First-principles data

WC gives a sheet of Ga2 S1 Se1 Te1 a computed band gap of 0.00 eV. DFT (PBE) predicts that Cr$_{3}$Fe$_{3}$Sn$_{2}$ (space group No. 187) (-1% [0001] uniaxial strain) has a V/N of 14.2 Å3/atom. DFT (PBEsol) predicts that MgZn$_{2}$O$_{3}$ (space group No. 186) has an energy per atom referenced to the P3m1 structure of 0.28 meV atom⁻¹. GW (G₀W₀@PBE) gives cubic perovskite lead titanium oxide a computed direct gap E$_{g}$,dir of 3.057 eV. revTPSS predicts that an ultrathin sheet of PtSSe has a formation energy from the elements of -0.30 eV/atom. DFT (PBEsol) gives Li$_{4}$Ti$_{2}$SiGeO$_{10}$ (space group No. 115) (under biaxial strain of +2.4% in the (001) plane) a directionally averaged hole effective mass (harmonic mean) of 1.481 m_0, an energy difference ΔE with respect to the unstrained lattice of 6.170 meV atom⁻¹ and a mean in-plane stress (negative in compression) of 3.948 GPa. DFT (PBEsol) predicts that Mg$_{3}$FeSi$_{2}$O$_{8}$ (space group No. 26) has a magnetization M of 0.29 μB/atom. HSE06 hybrid DFT predicts that CrTi$_{3}$ZrN$_{5}$ (space group No. 107) (-2.4% biaxial (001) strain at constant perpendicular cell length) has a computed band gap of 0.00 eV. AM05 gives ordered AlAs$_{0.75}$Sb$_{0.25}$ (space group No. 156) a computed direct gap E$_{g}$,dir of 0.581 eV. PBE+D3(BJ) gives ordered Cs$_{0.5}$Na$_{0.5}$F (space group No. 166) a static dielectric constant of 9.3. PBE+U predicts that Cu$_{2}$V$_{2}$O$_{7}$ (copper(II) pyrovanadate) (space group No. 12) (remark: doubtful) has a directionally averaged hole effective mass (harmonic mean) of 5.359 m_0. GW (G₀W₀@LDA) predicts that rhombohedral rubidium germanium triiodide has a computed direct gap E$_{g}$,dir of 1.519 eV. revTPSS gives Na3NbS4 (space group I-43m) a V/N of 22.6 Å3/atom. DFT-LDA gives Co$_{2}$Ni$_{2}$Cu (space group No. 160) (under biaxial strain of +0.75% in the (0001) plane) an a-axis length of 2.443 Å, a length of lattice vector c of 29.85 Å, a ρ of 9.650 g/cm^3, an avg. NN distance r$_{NN}$ of 2.414 Å, a min. Cu–1NN distance of 2.443 Å and a longest Cu–neighbour distance in the first coordination sphere of 2.480 Å. SevenNet-0 (machine-learned potential) gives Ag$_{3}$CuNi$_{2}$Sn$_{2}$ (space group No. 115) a lowest optical-branch frequency at the BZ center (negative for an imaginary mode) of 49.35 cm-1. PET-OMAD-S (machine-learned potential) gives Hg$_{3}$Sb$_{2}$ (space group No. 224) a V/N of 30.6 Å3/atom. r2SCAN meta-GGA predicts that ordered W$_{0.25}$Mo$_{0.75}$N (space group No. 186) (under biaxial strain of -1% in the (0001) plane) has an out-of-plane strain ε$_{⊥}$ for the (0001) orientation of 0.625 %. EAM (force field) gives Fe$_{2}$CoPt (space group No. 160) a K$_{0}$ of 155 GPa. SCAN gives ordered Ga$_{1.5}$Al$_{0.5}$O$_{3}$ (space group No. 8) a directionally averaged hole effective mass (harmonic mean) of 3.382 m_0. When WSSe (R3m) is measured, the optical gap is 1.84 eV (film, 1 layer, photoluminescence band centre). HSE06@PBE gives WSSe (space group R3m) a computed band gap of 1.26 eV. r2SCAN meta-GGA predicts that LaPt$_{2}$B (space group No. 180) (under biaxial strain of +1.5% in the (0001) plane) has a density of states N(E) averaged over approximately E$_{F}$ ± 0.4 eV of 0.314 states/eV per atom. DFT (PBEsol) gives In$_{4}$Ga$_{2}$PAs$_{5}$ (space group No. 156) (under 4.5 GPa) a change in cell volume of -6.327 %. PW91+U predicts that Sr$_{2}$ZrTiO$_{6}$ (space group No. 99) (under 6 GPa) has a conduction-band effective mass of 0.62 m_0. r2SCAN meta-GGA predicts that BaCaMn$_{2}$O$_{6}$ (space group No. 123) (remark: not the ground state) has a magnetization M of 0.61 μB/atom.